1. Cu3 Ir4 in No. 146, pressure: 10 GPa: r2SCAN change in volume -3.354 %
2. Au3 In2 Zr2 in No. 166: PBEsol elastic constant C33 126.9 GPa, elastic constant C44 18.67 GPa, Poisson's ratio (Hill average) 0.428, longitudinal speed of sound in a polycrystal 3.464 km/s, transverse speed of sound in a polycrystal 1.231 km/s, elastic Debye temperature 150.8 K
3. Ag1 Al3 P2 Se2 in No. 115: SOGGA11-X computed smallest direct gap 4.079 eV
4. Al5As4Sb in I-4m2: PBEsol (remark: doubtful) static dielectric constant 12
5. C4 Mo1 Ta2 V1 in No. 25: PBEsol elastic Debye temperature 572.4 K
6. Ba1 Ca1 O8 W2 in No. 119: HSE06 lowest optical phonon at the zone centre (negative if imaginary) -35.78 cm⁻¹
7. ordered Zn0.5Hg0.5Se in No. 156: LDA volume 25 Å³ per atom
8. B2 N1 P1 in No. 115, biaxially strained by +2.4% in the (110) plane: HSEsol computed smallest direct gap 2.055 eV
9. strontium metasilicate in No. 221, pressure: 10 GPa: vdW-DF-cx volume 10 Å³ per atom; vs measured: SrSiO3 (C2/c) at ambient pressure: volume = 14.87 Å³/atom (293 K, diffraction)
10. Ge4SSeTe2 in R3m, at 1.5 GPa: PBEsol lowest optical phonon at the zone centre (negative if imaginary) 41.27 cm⁻¹
11. Ag1 Ba1 Cd2 Si1 in No. 107: LDA density of states within about 0.2 eV of the Fermi level 0.363 states/eV per atom
12. TiSiC2 in R3m: PET-OMAD-S (machine-learned potential) (remark: without LO-TO splitting) highest zone-center phonon 745 cm⁻¹
13. Ag1 As1 Ca1 in No. 139, at the lattice parameters of CaLiAs: PET-OMAD-S (machine-learned potential) lowest optical phonon at the zone centre (negative if imaginary) 77.06 cm⁻¹
14. Cs3RbAs4H4 in P1, at 3 GPa: HSE06 lowest optical phonon at the zone centre (negative if imaginary) 44.43 cm⁻¹
15. Ba1 Ni1 Sn3 in No. 107, biaxially strained by -2% in the (001) plane: r²SCAN+SOC volume 25 Å³ per atom
16. NaVOCl4 in C2: r²SCAN+D3(BJ) shear modulus (Hill average) 10.93 GPa, Young's modulus (Hill average) 27.34 GPa, Poisson's ratio (Hill average) 0.251
17. chromium disilicide in No. 70, biaxially strained by +2% in the (001) plane: PET-OMat-S (machine-learned potential) lowest optical phonon at the zone centre (negative if imaginary) 177.9 cm⁻¹
18. L12 MnNi3 in No. 221: PBEsol (remark: without LO-TO splitting) highest zone-center phonon 301 cm⁻¹
19. YScSe2 in R3m: PET-MAD-S 1.6 (machine-learned potential) volume 22 Å³ per atom
20. Al2 Ga1 In2 Sb5 in No. 160, pressure: 0.5 GPa: PBEsol volume 31 Å³ per atom
21. LaN2 in I4/mmm: OFR2 volume 14 Å³ per atom
22. Co1 Lu1 Si1 in No. 129: HISS density of states within about 0.2 eV of the Fermi level 0.263 states/eV per atom, shear modulus (Hill average) 87.86 GPa, Young's modulus (Hill average) 211.3 GPa, elastic constant C11 254.7 GPa, elastic constant C12 54.86 GPa, elastic constant C13 78.62 GPa
23. Ca1 La2 Zn3 in No. 123: HSE06 volume 27 Å³ per atom
24. B1 Hf1 Na1 O4 in No. 82, at the lattice parameters of NaBTiO4: HISS (remark: without LO-TO splitting) highest zone-center phonon 986 cm⁻¹